With LDA, we obtain for HfPt₂Se₅Te (space group P3m1) (cell parameters taken from VPt₂Se₅Te) a density of states within about 0.2 eV of the Fermi level of 0.204 states/eV per atom.

With HSE06, we obtain for zinc-blende CoN a density of states within about 0.2 eV of the Fermi level of 0.580 states/eV per atom and a mean Fermi velocity of 6.071 10⁵ m/s.

Calculations on FeCl2F6 (space group R-3) (at 6 GPa) with LDA+U yield a density of states within about 0.2 eV of the Fermi level of 0.554 states/eV per atom, a spin polarisation near the Fermi level of 93.51 % and a largest spin moment on one atom of 2.665 μB.

With r2SCAN, we obtain for Hf3InP (space group Cmcm) (+0.8% uniaxial strain along [010]) a density of states within about 0.2 eV of the Fermi level of 0.625 states/eV per atom.

Calculations on TiVSi (space group P4/nmm) with HSE06 yield a density of states within about 0.2 eV of the Fermi level of 0.424 states/eV per atom.

Calculations on Ag₆AlGa₃ (space group Cm) with LDA (remark: doubtful) yield a density of states within about 0.2 eV of the Fermi level of 0.326 states/eV per atom.

With PBEsol, we obtain for Fe7Ga (space group I4/mmm) a density of states within about 0.2 eV of the Fermi level of 1.028 states/eV per atom, a spin polarisation near the Fermi level of 0.60 %, a shear modulus (Hill average) of 83.44 GPa, a Young's modulus (Hill average) of 211.8 GPa, an elastic constant C11 of 297.0 GPa and an elastic constant C13 of 138.9 GPa.

Calculations on Nb₆ZnBi₂ (space group P6̄2m) (cell parameters taken from Zr₆ZnBi₂) with r2SCAN yield a density of states within about 0.2 eV of the Fermi level of 0.781 states/eV per atom.

With PBEsol, we obtain for VNi₅ (space group Cmmm) (-1.5% axial strain in the [001] direction) a density of states within about 0.2 eV of the Fermi level of 1.085 states/eV per atom, an energy relative to the unstrained cell of 1.386 meV/atom and a uniaxial stress, positive in tension of -2.749 GPa.

Calculations on La3Pd2Ge4 (space group C2/m) (+0.5% uniaxial strain along [010]) with r2SCAN yield a density of states within about 0.2 eV of the Fermi level of 0.507 states/eV per atom, an energy relative to the unstrained cell of 0.184 meV/atom and a uniaxial stress, positive in tension of 0.428 GPa.

Calculations on RuS₂ (space group P6₃/mmc) with r²SCAN+D3(BJ) yield a density of states within about 0.2 eV of the Fermi level of 0.803 states/eV per atom, a shear modulus (Hill average) of 25.41 GPa, a Young's modulus (Hill average) of 66.63 GPa, an energy relative to the pyrite structure of 533.5 meV/atom and a Poisson's ratio (Hill average) of 0.311.

With PBEsol+SOC, we obtain for TaV₅Rh₂ (space group P4̄m2) (+1% biaxial strain parallel to (001)) (remark: doubtful: the average over energy may be far from the value at the Fermi level itself, and can even change the other way) a density of states within about 0.2 eV of the Fermi level of 0.859 states/eV per atom.

Calculations on Ca₂MgPd₄Ga₃ (space group P4̄m2) with LDA yield a density of states within about 0.2 eV of the Fermi level of 0.440 states/eV per atom.

With BLYP, we obtain for PdCuSn₆ (space group R3̄) a density of states within about 0.2 eV of the Fermi level of 0.432 states/eV per atom.

Calculations on Sc₄CoCu₃ (space group P4/mmm) (-2.4% biaxial strain parallel to (001)) with r2SCAN yield a density of states within about 0.2 eV of the Fermi level of 0.636 states/eV per atom, a spin polarisation near the Fermi level of 2.17 %, an orbital moment of the most magnetic element of 0.031 μB and a mean in-plane stress, positive in tension of -3.253 GPa.

Calculations on VNi₄S₄ (space group I4̄2m) with r2SCAN yield a density of states within about 0.2 eV of the Fermi level of 1.022 states/eV per atom.

With PBEsol, we obtain for Sr2Pd3CuBi4 (space group P-4m2) (-0.8% uniaxial strain along [100]) a density of states within about 0.2 eV of the Fermi level of 0.447 states/eV per atom, an energy relative to the unstrained cell of -0.037 meV/atom and a uniaxial stress, positive in tension of -0.194 GPa.

Calculations on BeSnPSb (space group Cc) (cell parameters taken from BeSnPAs) with vdW-DF2 yield a density of states within about 0.2 eV of the Fermi level of 0.024 states/eV per atom.

Calculations on Ni2AuZn (space group I4/mmm) (-2.25% biaxial strain in the (001) plane) with PBEsol (remark: doubtful: the average over energy may be far from the value at the Fermi level itself, and can even change the other way) yield a density of states within about 0.2 eV of the Fermi level of 0.890 states/eV per atom.

With r2SCAN, we obtain for Co₆CuAu (space group P2/m) a density of states within about 0.2 eV of the Fermi level of 0.752 states/eV per atom, a spin polarisation near the Fermi level of -67.72 % and a largest spin moment on one atom of 1.934 μB.

With rSCAN, we obtain for CrB-type YSi (space group Cmcm) (+2.25% shear strain between [001] and [010]) a density of states within about 0.2 eV of the Fermi level of 0.485 states/eV per atom and a mean Fermi velocity of 4.610 10⁵ m/s.

With LDA, we obtain for Nb5Ge (space group P-62m) a density of states within about 0.2 eV of the Fermi level of 0.953 states/eV per atom.

With r²SCAN+D3(BJ), we obtain for NbS₂ (space group P6̄m2) (P = 1 GPa) a density of states within about 0.2 eV of the Fermi level of 0.857 states/eV per atom and a mean Fermi velocity of 2.441 10⁵ m/s.

As measured, MnCo2Ge (Fm-3m) has an ordered moment of 3.25 μB (for Mn, XMCD). Calculations on L21 MnCo₂Ge with SCAN yield a density of states within about 0.2 eV of the Fermi level of 0.335 states/eV per atom, a mean Fermi velocity of 5.132 10⁵ m/s, a spin polarisation near the Fermi level of 79.25 % and a largest spin moment on one atom of 3.218 μB.